DFT results

[GGA-PBEsol] orthorhombic Hf2 O8 Ti1 V1 (Pmmm, #47): total magnetic moment per atom = 0.08 Bohr magnetons per atom
[optPBE-vdW] BaPdCuGa (R3m): theoretical bandgap energy = 0.00 eV
[HSE] hexagonal Ga1 In1 S3 (P6_1, #169), under biaxial strain of +2% in the (0001) plane: theoretical bandgap energy = 3.19 eV; vs measured: unstrained Ga1 In1 S3 (P61): band gap 2.73 eV (imaging spectroscopic ellipsometry)
[AM05] tetragonal Al1 C1 Ni2 Ru1 (P4/mmm, #123): near-Fermi-level density of states (DOS, window half-width ≈ 0.2 eV) = 0.499 states/eV per atom
[optB86b-vdW] rhombohedral Ge1 Sb1 Sc1 Se4 (R3m, #160), under biaxial strain of +0.8% in the (0001) plane: theoretical bandgap energy = 0.20 eV
[GGA-PBEsol] rhombohedral Al5 As2 N2 Sb1 (R3m, #160): E_f = -0.31 eV/atom
[GGA-PBEsol] rhombohedral In2 Se6 Zn3 (R3, #146): mh* (harmonic average over directions) = 0.322 m0
[HSE06+D3] orthorhombic As1 F5 N2 (Immm, #71) (remark: doubtful: two programs disagree under rev-vdW-DF2): theoretical direct gap Eg,dir = 6.819 eV
[r²SCAN+D3(BJ)-ATM] Ta2SnO6 (C2/c), +2% uniaxial strain along [010]: theoretical direct gap Eg,dir = 2.469 eV
[MACE-MPA-0 (machine-learned potential)] tetragonal O6 S1 Y2 (I-42m, #121): volume = 13.0 Å^3/atom
[HSE06+D3] monoclinic C3H9ClSn (P2_1/m, #11): volume = 12.1 Å^3/atom
[MS2] SrPdTe (I41md): E_f = -1.15 eV/atom
[rVV10] monoclinic Se3 Te3 W1 Zr2 (Cm, #8), pressurized to 4 GPa: bulk modulus B = 60 GPa
[r²SCAN] MnF3 (Pm-3m): single-crystal elastic constant C44 = 26.30 GPa, highest spin moment of any atom = 3.814 μB, Poisson's ratio (Voigt–Reuss–Hill average) = 0.312, polycrystalline longitudinal sound velocity = 7.440 km/s, transverse sound velocity vt of the polycrystalline aggregate = 3.891 km/s, Debye characteristic temperature from elastic data = 537.4 K; vs measured: MnF3 (monoclinic, C2/c): ordered moment 4 μB (for Mn, 4.2 K)
[PET-OMat-S (machine-learned potential)] Ta2Ni5Pd5 (Pmmm): E_f = -0.28 eV/atom
[rev-vdW-DF2] monoclinic N6 Zn1 (P2_1/c, #14) (remark: doubtful): electron effective mass m* = 5.68 m0